First-principles data

Compound & Symmetry & System & Functional & Remark & Average volume per atom [Å3/atom] & lab value \\
\hline
ordered Mg0.5Zn0.5Se & P3m1, No. 156 & - & LDA & - & 24 & - \\
ordered Cd0.5Zn0.5S & R3m, No. 160 & - & Stillinger-Weber (force field) & - & 22 & - \\
TiNbCN & P3m1, No. 156 & - & GGA-PBEsol & - & 10 & - \\
BC8 C & - & - & GFN1-xTB (tight binding) & - & 5 & C (Fd-3m): volume = 5.67 Å³/atom (303 K, diffraction) \\
Na-Ag compound NaAg & Fd-3m, No. 227 & - & LDA & - & 19 & - \\
MgZnO2 & P-3m1 & +2.4% uniaxial strain along [11-20] & rigid-ion Morse (force field) & - & 9 & - \\
NaLiTa2O4 (sodium lithium tantalum oxide) & P-3m1, No. 164 & - & GGA-PBE & - & 10 & - \\
LiCu3Al4O8 (lithium copper aluminum oxide) & C2, No. 5 & (010) biaxial strain, ε = -0.5% & GGA-PBEsol & - & 11 & - \\
HfTiSi2 & P21/m & -1% uniaxial strain along [010] & PET-OMat-S (machine-learned potential) & - & 16 & - \\
zinc-blende GaN & - & (001) biaxial strain, ε = +2% & optB88-vdW & - & 12 & unstrained GaN (P63mc): volume = 11.52 Å³/atom (diffraction) \\
Co-Pd compound Co5Pd & P-3m1, No. 164 & -1.6% [1-100] uniaxial strain & GGA-PBEsol & - & 11 & - \\
Na2LaYO4 & C2/m & -1% uniaxial strain along [100] & GGA-PBEsol & - & 15 & - \\
ordered W0.75Mo0.25S2 & Imm2, No. 44 & - & GFN1-xTB (tight binding) & - & 17 & - \\
WAg3 & I4/mmm & - & EAM (force field) & doubtful: it relaxed to a cell whose proportions differ from the given one's by over 8% & 17 & - \\
PtCuGe2 (platinum copper germanide) & Pnnm, No. 58 & - & SevenNet-l3i5 (machine-learned potential) & - & 17 & - \\
CaHgGeSe3 & P-6, No. 174 & - & MACE-MPA-0 (machine-learned potential) & - & 33 & - \\
Hf4Ti4Si5 (hafnium titanium silicide) & Cmmm, No. 65 & (001) biaxial strain, ε = +1.5% & GGA-PBE & - & 19 & - \\
LaScO3 (lanthanum scandium oxide) & R-3c, No. 167 & 4 GPa & SCAN & - & 13 & LaScO3 (Pnma) at ambient pressure: volume = 13.31 Å³/atom (diffraction) \\
Pb2ZrTiO6 (lead zirconium titanium oxide) & Pmm2, No. 25 & - & LDA & - & 13 & - \\
CuAu-ordered In0.5Ga0.5Sb & - & -1% [110] uniaxial strain & SCAN & - & 32 & - \\
L12 Ni3Ge & Pm-3m, No. 221 & - & MACE-MPA-0 (machine-learned potential) & - & 11 & - \\
Ho-Ni-Sn compound Ho2Ni14Sn3 & R-3m, No. 166 & - & GGA-PBE & - & 14 & - \\
TiTa8AlC6 (titanium tantalum aluminum carbide) & P-6m2, No. 187 & -3% [11-20] uniaxial strain & r²SCAN & - & 13 & - \\
YSc4N5 & R-3m & - & GGA-PBEsol & - & 12 & - \\